Calculations on a nanosheet of ordered In0.5Ga0.5S0.25Se0.75 with DFT-HSE06 yield a computed band gap of 2.40 eV.
Calculations on orthorhombic BaMg2Sb2 [Cmc21, no. 36] with DFT-PBEsol yield a computed band gap of 0.00 eV.
Calculations on HfSiC2 [Cm] with HSE06@PBE yield a computed band gap of 1.50 eV.
Calculations on orthorhombic HfWNi2 [Pmmm, no. 47] with LAK yield a computed band gap of 0.00 eV.
With DFT (LDA), we obtain for orthorhombic Sc2YAlN4 [Pmmm, no. 47] (pressure: 5 GPa) (remark: doubtful: the gap is so narrow that the bands may be crossed or inverted) a computed band gap of 0.07 eV.
Calculations on a sheet of Ge2PBr (+2% biaxial strain in its plane) with HSEsol yield a computed band gap of 1.54 eV.
Calculations on Na2H2OTe [Pm] with DFT-r2SCAN yield a computed band gap of 1.53 eV.
Calculations on Mg2HgSeTe2 [I-4m2] with DFT (LDA) yield a computed band gap of 0.65 eV.
With DFT-PBE, we obtain for trigonal Mo7RuN8 [P-3m1, no. 164] a computed band gap of 0.00 eV.
Calculations on CsCu2Br3 [Cmcm] (+0.5% uniaxial strain along [010]) with DFT-r2SCAN yield a computed band gap of 1.90 eV. In the lab, unstrained CsCu2Br3 (Cmcm) shows an optical gap of 3.89 eV (powder, photoluminescence excitation peak at room temperature).
Calculations on AlSb [F-43m] with PW91 yield a computed band gap of 1.24 eV. When it is measured, the band gap is 1.63 eV (300 K).
With DFT-PBE, we obtain for monoclinic InCu7O4 [C2/m, no. 12] ((001) biaxial strain, ε = +1.5%) a computed band gap of 0.41 eV.
With DFT (LDA), we obtain for trigonal HgMnTe2 [P-3m1, no. 164] (remark: doubtful: it relaxed to a cell whose proportions differ from the given one's by over 8%) a computed band gap of 0.00 eV.
Calculations on cubic KBH4 [F-43m] (+2% uniaxial strain along [110], other dimensions held) with HSE06@PBE yield a computed band gap of 7.45 eV.
Calculations on a nanosheet of germanium selenide (-1% in-plane uniaxial strain perpendicular to the shortest lattice vector) with DFT-PBEsol yield a computed band gap of 0.82 eV.
Calculations on Ga3AlN4 [Pm] with HSE06@PBE yield a computed band gap of 3.74 eV. In experiments on Al0.25Ga0.75N (alloy), the optical gap is 4.2 eV (film, nanostructure, 10 K, approximate absorption edge, waveguide layer in GaN quantum dot heterostructure, photoluminescence excitation).